First-principles data

SnInAu3Ni3 [Pmm2, orthorhombic] by DFT-PBEsol => volume per atom 16.6 Å^3/atom
Co6MgSi4Ge2 [P3m1, trigonal] by DFT-r2SCAN => volume per atom 12.0 Å^3/atom
GaLuO3 [P63/mmc, hexagonal] by DFT-PBE => average electron effective mass 0.31 m₀
HfNbPb2O6 [P4/mmm, tetragonal] by DFT-PBE (remark: doubtful) => volume per atom 14.0 Å^3/atom
rock-salt NaF, -0.75% biaxial strain in the (111) plane by DFT (LDA) => ΔE vs. the undeformed cell 0.380 meV per atom, mean in-plane stress σ∥ (positive = tensile) -0.741 GPa
BaPbZr2O6 [Cmmm] by DFT-r2SCAN => mh* (harmonic average over directions) 0.557 m₀
Ru3NbTaTi [Pmm2, orthorhombic], at 4 GPa by DFT-PBEsol => volume per atom 14.8 Å^3/atom
AlVS4 [Cmmm] by SevenNet-0 (machine-learned potential) => volume per atom 18.8 Å^3/atom
Ca3P2 [P-3m1, trigonal], +1% uniaxial strain along [11-20] by PBE0 => calculated lowest direct band-gap energy E_dir 2.928 eV
hcp Al [P63/mmc, hexagonal], started as hcp by DFT (LDA) => volume per atom 16.0 Å^3/atom; vs measured: Al (Fm-3m): volume = 16.60 Å³/atom (diffraction)
1T-IrTe2, +1% biaxial strain in the (0001) plane by PBE+D3(BJ) => volume per atom 23.9 Å^3/atom; vs measured: unstrained IrTe2 (C2): volume = 23.77 Å³/atom (100 K, diffraction)
Sn3Mg5Rb2 [I4/mmm, tetragonal] by PET-OMAD-S (machine-learned potential) => second-order elastic constant C44 12.56 GPa
InAlP2 [Pmc21] by DFT-PBEsol => density ρ 3.720 g/cm3, average distance from each atom to its closest neighbor 2.408 Å, a-axis length 3.995 Å, lattice constant b 6.925 Å, c lattice constant 6.575 Å, average P-site bond length (4 nearest neighbors) 2.456 Å
Al16Pt7Cr2Sm2 [Immm, orthorhombic] by DFT-PBE (remark: 4f levels left out) => calculated lowest unoccupied minus highest occupied band energy on the Brillouin-zone sampling grid (can exceed the band gap, 0 if smaller than 0.1 eV) 0.00 eV
TaMo7 [C2/m], at 8 GPa by DFT-PBE => calculated energy band gap 0.00 eV
MgCdSSe [Pmm2], -1% uniaxial strain along [010] by DFT-PBEsol => d_max from Mg to its first coordination shell 2.558 Å, average Poisson strain 0.364 %